Crystal & Space group & Case & Functional & Remark & top zone-centre optical mode [cm^-1] & lab value \\
\hline
Cu2 Lu2 S3 Se3 Sr2 & Cm & +3% strain along [010], no Poisson relaxation & r2SCAN & without LO-TO splitting & 283 & - \\
B1 lead sulfide & - & +1% strain along [110], no Poisson relaxation & optB88-vdW & without LO-TO splitting & 37 & unstrained PbS (Fm-3m): highest zone-centre phonon = 65.04 cm⁻¹ (300 K, zone-centre TO phonon) \\
silica & C2 & +0.75% [100] uniaxial strain & r2SCAN & without LO-TO splitting & 1203 & unstrained SiO2 (P42/mnm): highest zone-centre phonon = 966.2 cm⁻¹ (Raman) \\
Nb2 Pd1 & I4/mcm & - & WC & without LO-TO splitting & 308 & - \\
Ge1 Ti1 Zn2 & P4/mmm & - & HSE06 & without LO-TO splitting & 275 & - \\
ZnPd2Cu & Fm-3m & -1.6% biaxial strain in the (110) plane & r2SCAN & without LO-TO splitting & 235 & - \\
Ag2 Pb1 Se2 & P3̄m1 & - & r2SCAN & without LO-TO splitting & 162 & - \\
Cu3Zn5 & Cmmm & - & PBEsol & without LO-TO splitting & 224 & - \\
CrNi4 & I4/m & on the lattice of MoNi4 & PBEsol & without LO-TO splitting & 248 & - \\
Al3 Ga1 N4 & P4̄3m & (001) biaxial strain, ε = +1.5% & r2SCAN & without LO-TO splitting & 719 & - \\
Sc3Ru2Tl & P4/mmm & - & PET-OMAD-S (machine-learned potential) & without LO-TO splitting & 319 & - \\
LiNbO3-type ZnSnO3 & R3c & +1% biaxial strain in the (11-20) plane & r2SCAN & without LO-TO splitting & 690 & - \\